First-principles data

When Hg5S4Se in Imm2 is calculated with Stillinger-Weber (force field), the atomic volume is 26 Å³/atom.
When TiCoNiSi6 in No. 107 ([100] axis strained uniaxially by +3%) is calculated with DFT-PBE, the calculated electronic band gap is 0.0 eV.
When ordered CdSe0.8Te0.2 in No. 119 is calculated with PET-OMat-S+D3(BJ) (machine-learned potential), the formation enthalpy is -0.5 eV per atom.
We ran PET-OMat-S (machine-learned potential) on LiCrC2O6 in No. 155 and found that its lowest zone-center optical phonon frequency (negative if imaginary) is 91.49 cm^-1.
When ordered Cs0.75Li0.25Ge in No. 62 is calculated with PET-OMat-S+D3(BJ) (machine-learned potential) (remark: without LO-TO splitting), the ω_max(Γ) is 435 cm^-1.
We ran DFT (LDA) on AgAl in No. 187 ([0001] axis strained uniaxially by +2.4%) (remark: doubtful) and found that its near-Fermi-level density of states (DOS, window half-width ≈ 0.2 eV) is 0.280 states/eV per atom.
We ran PET-OMAD-S (machine-learned potential) on Hg2Zn2SeTe3 in Pm and found that its atomic volume is 30 Å³/atom.
When In2GeHfO7 in No. 8 is calculated with MACE-MPA-0 (machine-learned potential), the VRH shear modulus G is 40.01 GPa, the isotropic Young's modulus in the Voigt–Reuss–Hill (VRH) scheme is 107.2 GPa, the ν (Hill average) is 0.339, the vL (polycrystal) is 5.183 km s⁻¹, the polycrystalline transverse sound velocity is 2.557 km s⁻¹ and the Debye temperature from elastic constants is 349.5 K.
We ran DFT-PBE on SrMg2CdH8 in No. 164 and found that its formation enthalpy is 0.1 eV per atom.
We ran RPBE on GeSnO3 in Amm2 and found that its hole effective mass (harmonic mean over directions) is 1.819 m₀.
When InGaAsSb in No. 25 is calculated with DFT-PBEsol, the VRH shear modulus G is 27.62 GPa and the isotropic Young's modulus in the Voigt–Reuss–Hill (VRH) scheme is 70.60 GPa.
We ran modified Tersoff (force field) on 2H-Si ([0001] axis strained uniaxially by +0.8%) and found that its total energy per atom referenced to zero strain is 0.751 meV/atom and its σ (uniaxial, tension positive) is 1.510 GPa.
We ran PBE+U on CsVTeO6 in No. 74 and found that its net spin moment is 0.0 μ_B/atom.
We ran DFT-r2SCAN on tetragonal BaTiO3 in P4mm and found that its atomic volume is 13 Å³/atom. In the lab, it shows a volume of 12.86 Å³/atom (diffraction).
When Cd3SSe2 in No. 8 ([001] axis strained uniaxially by -0.5%) is calculated with DFT-r2SCAN, the lattice parameter along the a axis is 22.29 angstrom, the b is 4.290 angstrom, the unit-cell edge length c is 6.949 angstrom, the crystal density is 5.271 g/cm3, the avg. NN distance rNN is 2.593 angstrom and the shortest Se nearest-neighbour distance is 2.636 angstrom.
When Ga3PSb2 in No. 156 (pressure: 3 GPa) is calculated with PBE+rVV10L, the atomic volume is 25 Å³/atom.
We ran PET-OMat-S (machine-learned potential) on Pb3Ge13 in No. 156 (pressure: 2 GPa) and found that its atomic volume is 26 Å³/atom.
When Sc6GaN7 in Immm (+1% biaxial strain in the (100) plane) is calculated with DFT-PBEsol, the longest N bond length in the first coordination shell is 2.256 angstrom and the lattice strain perpendicular to the (100) planes is -0.449 %.
We ran DFT-PBE on Ca3PSb in No. 25 (-1.5% (010) biaxial strain) (remark: without LO-TO splitting) and found that its ω_max(Γ) is 267 cm^-1.
We ran HSEsol on TiSiC2 in No. 156 ([1-100] axis strained uniaxially by +4.5%) and found that its calculated electronic band gap is 1.6 eV.
When CsTlCl3 in Fm-3m is calculated with DFT-PBEsol, the atomic volume is 34 Å³/atom.
We ran DFT-r2SCAN on SnSi4C2Ge3 in No. 8 (-2% (001) biaxial strain) and found that its atomic volume is 17 Å³/atom.
We ran DFT-PBEsol on a 2D sheet of ordered In0.5Ga0.5S (strained +0.5% along both in-plane axes) and found that its lowest zone-center optical phonon frequency (negative if imaginary) is 53.79 cm^-1.
We ran SevenNet-0 (machine-learned potential) on Zn3S2Te in No. 119 (remark: without LO-TO splitting) and found that its ω_max(Γ) is 271 cm^-1.